Simulation summary

DFT (PBE) predicts that ordered ZnS0.5Se0.5 (Pmc21) has an average volume per atom of 21.9 Å³/atom.
DFT (PBEsol) predicts that SnGe2Te3 (Cm) has an average volume per atom of 27.7 Å³/atom.
SevenNet-l3i5 (machine-learned potential) gives SnGeSiN4 (P21/m) an average volume per atom of 13.4 Å³/atom.
DFT (PBEsol) predicts that W6C5 (C2/m) has an average volume per atom of 10.8 Å³/atom.
DFT (r2SCAN) gives galena (lead monosulfide) an average volume per atom of 26.7 Å³/atom. In experiments on it, the volume is 25.86 Å³/atom (120 K, diffraction).
PBE+D3(BJ) predicts that LiH4N3C3O4 (P-1) has an average volume per atom of 9.2 Å³/atom.
PET-OMAD-S (machine-learned potential) gives PbSiGe2 (P3m1) an average volume per atom of 26.1 Å³/atom.
SevenNet-l3i5 (machine-learned potential) predicts that AgGaTe2 (I-42d) has an average volume per atom of 31.7 Å³/atom. Experiment gives it a volume of 29.51 Å³/atom (diffraction).
PET-MAD-S 1.6 (machine-learned potential) gives hcp elemental ruthenium an average volume per atom of 13.5 Å³/atom. In experiments on Ru (P63/mmc), the volume is 13.55 Å³/atom (diffraction).
SevenNet-0 (machine-learned potential) predicts that Ag2SrSi2 (I4/mmm) has an average volume per atom of 20.7 Å³/atom. Experimentally, it has a volume of 20.11 Å³/atom (diffraction).
DFT (PBEsol) gives HgAgTeI (Pmma) an average volume per atom of 33.9 Å³/atom.
GFN1-xTB (tight binding) gives Si4Ge3C (P-43m) an average volume per atom of 19.5 Å³/atom.
DFT (PBEsol) predicts that Ag2CO3 (P21/m) has an average volume per atom of 12.3 Å³/atom. As measured, it has a volume of 12.57 Å³/atom (diffraction).
SevenNet-l3i5 (machine-learned potential) gives Cu2LaGe2 (I4/mmm) an average volume per atom of 18.4 Å³/atom.
DFT (PBE) gives V8CaSrNa4O24 (P422) (remark: doubtful: the cell isn't fully relaxed) an average volume per atom of 15.1 Å³/atom.
r2SCAN+D3(BJ) gives ZnCd3Se4 (P-43m) an average volume per atom of 26.7 Å³/atom.
DFT (PBE) predicts that AlGaInN3 (P3m1) has an average volume per atom of 12.8 Å³/atom.
DFT (PBEsol) gives SnPbCs2I5Br (Pmmm) an average volume per atom of 46.2 Å³/atom.
PET-MAD-S 1.6 (machine-learned potential) predicts that Ge3Si3N8 (Pm) has an average volume per atom of 11.3 Å³/atom.
DFT (PBE) predicts that cubic BaTiO3 (Pm-3m) has an average volume per atom of 13.1 Å³/atom. Experiment gives it a volume of 12.86 Å³/atom (diffraction).
SevenNet-l3i5 (machine-learned potential) gives GaI3O9 (P63) an average volume per atom of 15.5 Å³/atom. Measurements on it find a volume of 14.56 Å³/atom (290 K, diffraction).
MACE-MPA-0 (machine-learned potential) gives Cu2Co (C2/m) an average volume per atom of 11.7 Å³/atom.
DFT (PBEsol) predicts that SnInAgCu (P3m1) has an average volume per atom of 20.7 Å³/atom.
DFT-LDA predicts that magnesium silicon diphosphide (MgSiP2) (R-3m) has an average volume per atom of 16.3 Å³/atom. In experiments on MgSiP2 (I-42d), the volume is 20.65 Å³/atom (diffraction).
r2SCAN+rVV10 predicts that LaAsI6 (R3) has an average volume per atom of 42.1 Å³/atom.
DFT (PBEsol) predicts that LiInF4 (Pbcn) has an average volume per atom of 11.6 Å³/atom. As measured, LiInF4 (Pbcn) has a volume of 11.54 Å³/atom (diffraction).
DFT (PBEsol) predicts that rock-salt germanium(II) telluride has an average volume per atom of 25.6 Å³/atom. As measured, GeTe (Fm-3m) has a volume of 27.27 Å³/atom (diffraction).
DFT (r2SCAN) predicts that CrMoSi2 (P21) has an average volume per atom of 13.2 Å³/atom.
DFT (PBE) gives diplatinum silicide (Pt2Si) (I4/mmm) an average volume per atom of 15.8 Å³/atom. When it is measured, the volume is 15.49 Å³/atom (diffraction).
MACE-MPA-0 (machine-learned potential) gives MnNb2Si6 (C222) an average volume per atom of 13.8 Å³/atom.
PBE+D3(BJ) gives α-dibismuth triselenide an average volume per atom of 28.2 Å³/atom. As measured, it has a volume of 28.38 Å³/atom (diffraction).
PBEsol+D3(BJ) predicts that Na2Li4CdCl8 (I4/mmm) has an average volume per atom of 19.0 Å³/atom.